Calculated properties

HISS+SOC run on intermetallic Sc2Al3 (P4/m) finished: calculated band gap = 0.00 eV
HISS run on indium bismuth antimonide In4Bi3Sb (P-43m) finished: calculated band gap = 0.00 eV
DFT (PBEsol) run on BaZnBiH (P3m1) finished: lowest optical phonon at the zone centre (negative if imaginary) = 87.40 cm⁻¹
PET-MAD-S 1.6 (machine-learned potential) run on Cu2AlInW4O16 (C2) finished: transverse speed of sound in a polycrystal = 2.568 km/s, elastic Debye temperature = 384.0 K
DFT (PBEsol) run on palladium platinum hydride PdPtH6 (R-3), -1.6% (10-10) biaxial strain finished: lowest optical phonon at the zone centre (negative if imaginary) = 102.8 cm⁻¹
DFT (r2SCAN) run on CdHgZn2Se4 (P3m1) (remark: without LO-TO splitting) finished: highest zone-center phonon = 226 cm⁻¹
PBEsol+DMFT run on manganese cadmium oxide MnCd3O4 (Pmmm) finished: largest lasting moment of a d shell in the paramagnet = 4.858 μB, largest instantaneous moment of a d shell = 4.872 μB
DFT-LDA run on LaAl (P63/mmc), on the lattice of SrAl finished: density of states within about 0.2 eV of the Fermi level = 1.623 states/eV per atom
HISS+SOC run on AgCuGa2Se4 (I-42m) finished: calculated band gap = 1.24 eV
HSE06+D3 run on HOF (P212121), at 4 GPa finished: volume = 8.3 Å³ per atom
hybrid DFT (HSE06) run on Sc6SiGeC2 (Fm-3m), -0.8% (001) biaxial strain finished: density of states within about 0.2 eV of the Fermi level = 0.378 states/eV per atom, energy relative to the unstrained cell = 2.070 meV/atom, mean in-plane stress, positive in tension = -2.472 GPa
DFT (r2SCAN) run on intermetallic TiRh2Li (P4/mmm), cell parameters taken from TiRh2Zn finished: resistivity times mean free path, ρλ (in the basal plane) = 11.57 10⁻¹⁶ Ω m²
TASK run on KRhSe2 (R3m) finished: calculated band gap = 1.37 eV
HSE12s run on magnesium zinc oxide MgZn4O5 (I-4) finished: calculated smallest direct gap = 3.330 eV; vs experimental value: Zn0.8Mg0.2O (alloy, Fm-3m): smallest direct gap = 4.73 eV (film, abstract says band gap)
DFT-LDA run on W2GeSi3 (P4mm) finished: density of states within about 0.2 eV of the Fermi level = 0.114 states/eV per atom
DFT-LDA run on Hf2SSe2Te (P3m1) (remark: without LO-TO splitting) finished: highest zone-center phonon = 301 cm⁻¹